Simulation summary

With LDA, we obtain for monoclinic zirconium oxide [P2_1/c, No. 14] (under uniaxial strain of +2% in the [001] direction) a lattice constant a of 5.097 Å, a lattice constant b of 5.147 Å, a lattice constant c of 5.348 Å, a density of 5.921 g/cm³, a mean distance to the nearest neighbour of 2.070 Å and a shortest distance from Zr to its first shell of neighbours of 2.035 Å. When ZrO2 (monoclinic (baddeleyite), P21/c) is measured, a = 5.145, b = 5.208 Å (on the paper's own axes). When unstrained ZrO2 (α, monoclinic, P21/c) is measured, the density is 5.68 g/cm³ (293 K).